First-principles data

compound & symmetry & system & method & result & experimental value \\
\hline
zinc diarsenide (ZnAs$_{2}$) & I4$_{1}$22 & As$_{i}^{0}$, 24-atom simulation cell, As-rich chemical potentials & DFT (PBEsol) & defect formation enthalpy ΔH$_{f}$ 1.83 eV & - \\
AgNCO & Cmcm & - & DFT-LDA & calculated widest DOS gap near the Fermi level E$_{F}$ 1.727 eV; calculated energy separation between the highest filled and lowest empty states 1.727 eV & optical gap 4.0 eV (optical) \\